Simulation summary

DFT (PBE) run on (11-20)-oriented ordered In₀.₅Al₀.₅P surface [No. 160], film thickness 6.0 Å (remark: doubtful: it includes the strain energy of another functional's geometry) finished: surface energy = 0.75 J/m2
DFT (PBE) run on cubic K₂SiF₆ [No. 225] finished: theoretical band gap = 7.73 eV; vs observed: optical gap 9.6 eV (powder, 7.3 K, exciton peak in synchrotron VUV luminescence excitation spectrum)
DFT (PBE) run on CdFeO2 [R-3m], neutral Cd-on-Fe antisite, 28-atom cell finished: density of states within about 0.4 eV of the Fermi level = 0.320 states/eV per atom, spin polarisation near the Fermi level = -75.86 %, net spin moment of the cell = 24.84 μB, largest spin moment on one atom = 3.656 μB
r2SCAN meta-GGA run on alpha-WSi₂, Ta incorporated on the W sublattice (Ta(W)), -3.6% (001) epitaxial strain, dopant fraction 1/9 (remark: doubtful: it includes the strain energy of another functional's geometry) finished: substitution energy = -0.04 eV